Calculated properties

According to HSE06 hybrid DFT, Bi2O2S (Pnnm) (at 3 GPa) (remark: doubtful: the cell's symmetry or starting geometry may have kept it from a lower structure) has an a-axis length of 3.790 Å, a cell parameter along the b axis of 11.81 Å, a lattice parameter c of 3.790 Å, a density ρ of 9.433 g/cc, a ⟨dNN⟩ of 2.456 Å and a minimum distance from S to its nearest neighbors of 3.159 Å. Experimentally, Bi2O2S (Pnnm) has a = 3.874 Å (X-ray diffraction, on the paper's own axes). According to DFT (PBEsol), YAl2Ga6 (P6/mmm) has a mean atomic volume of 18 Å3/atom. At the HSE06 hybrid DFT level, Sc4AlC2Pb (P-6m2) shows an incompressibility of 96 GPa. According to DFT (PBEsol), Ag has an elastic stiffness coefficient c44 of 53.59 GPa, an isotropic Poisson ratio (VRH) of 0.365, an isotropic aggregate VP of 3.920 km s⁻¹, a S-wave velocity of the polycrystalline material of 1.807 km s⁻¹ and an elastic Debye temperature θD of 237.4 K. As measured, it has a C44 of 46 GPa (fcc, single crystal), a Poisson's ratio of 0.37 (fcc, annealed), a longitudinal speed of sound of 3700 m/s (298 K, approximate typical value), a transverse speed of sound of 1660 m/s, or 1.66 km/s and a Debye temperature of 215 K (fcc, 298 K).